DFT results

## chromatite (CaCrO4), -1.5% biaxial strain parallel to (001)
revPBE results
volume: 14.4 Å³ per atom
lab value: unstrained CaCrO4 (I41/amd): volume 13.89 Å³/atom (diffraction)

## Ba2LaSbO6 (Fm-3m, cubic)
DFT (PBE) results
volume: 16.7 Å³ per atom

## Pb2SeTe (P3m1, trigonal)
DFT (PBEsol) results
volume: 38.5 Å³ per atom

## In2Al8P5Sb5 (Cm, monoclinic), +3% strain applied along the [010] axis
PET-OMAD-S (machine-learned potential) results
volume: 25.5 Å³ per atom

## cubic perovskite KPbBr3 (Pm-3m, cubic)
DFT (PBEsol) results
volume: 40.3 Å³ per atom

## HfPtSe2Te2 (P2/m, monoclinic), under 2 GPa
r2SCAN+D3(BJ) results
volume: 25.1 Å³ per atom

## Sr2FeNbO6 (P4/mmm, tetragonal)
MACE-MPA-0 (machine-learned potential) results
volume: 13.2 Å³ per atom

## Na2NdBiSb (P4/nmm, tetragonal)
DFT (PBEsol) results
volume: 29.2 Å³ per atom

## C49-TiSi2, -2% strain applied along the [010] axis
DFT (PBE) results
volume: 14.2 Å³ per atom
lab value: unstrained TiSi2 (Fddd): volume 14.14 Å³/atom (diffraction)

## TiMoN (C2/c, monoclinic)
DFT (PBE) results
volume: 12.2 Å³ per atom

## GeSe2O6 (P2_1/c, monoclinic)
r2SCAN meta-GGA results
volume: 14.2 Å³ per atom

## Ru2Rh3CoAl6 (Pmmm, orthorhombic)
r2SCAN meta-GGA results
volume: 12.9 Å³ per atom